According to DFT (PBE), HfGa4 (space group Cmcm) has a net magnetization of 0.00 Bohr magnetons per atom. At the DFT (r2SCAN) level, BaTcTeO6 (space group P2/c) shows a volume of 15.7 Å^3/atom. According to r2SCAN+rVV10, W3Mo2Se6Cl6 (space group P31m) has a computed direct gap Eg^dir of 1.38 eV. According to HSEsol, K2LiScP2 (space group P-4m2) has a computed direct gap Eg^dir of 2.76 eV, a mass density of 2.22 g/cm3 and an energy above the lowest-energy combination of other phases of -26 meV per atom. At the DFT (PBE) level, FeTeCl7 (space group R3m) shows a formation enthalpy of -0.74 eV per atom. According to DFT (r2SCAN), RbCuTa2Te5 (space group P21/m) has a formation enthalpy of -0.50 eV per atom. According to r2SCAN+rVV10, MnGaSb2O6 (space group P1) (remark: the magnetic order is undecided) has a site magnetic moment (max.) of 3.25 μB, a μ0M of 0.32 T and an E(lowest non-FM order) − E(FM) of 0.0 meV per magnetic atom. At the DFT (r2SCAN) level, NBBF (NaBe2(BO3)F2) (space group P21) shows a net magnetization of 0.00 Bohr magnetons per atom. According to DFT (r2SCAN), Mn4As3O (space group Pm) has a site magnetic moment (max.) of 3.53 μB, a μ0M of 0.00 T, a Fermi-level spin polarization magnitude of 0.0 % and an E(lowest non-FM order) − E(FM) of -55 meV per magnetic atom. According to DFT (r2SCAN), NaMn4O8 (space group F-43m) has a site magnetic moment (max.) of 2.37 μB, a μ0M of 0.92 T, a Fermi-level spin polarization magnitude of 100 % and an E(lowest non-FM order) − E(FM) of 15 meV per magnetic atom. According to r2SCAN+rVV10, NiIr2Zn5 (space group Pbam) has a computed energy gap of 0.00 eV. According to a Pourbaix diagram (r2SCAN, with tabulated energies of ions and oxides), KSmPdO3 (space group C2/m) has a max. dissolved or volatilized atom fraction (O and H not counted, pH 7, E = −0.7 to 0.7 V) of 67 %, a volume of oxygen-bearing solid products relative to the original volume at the maximum Pourbaix decomposition energy (pH 7, −0.7 to 0.7 V) of 0.0 and a highest energy above the Pourbaix hull at pH 7 for potentials from −0.7 to 0.7 V of 0.94 eV per atom.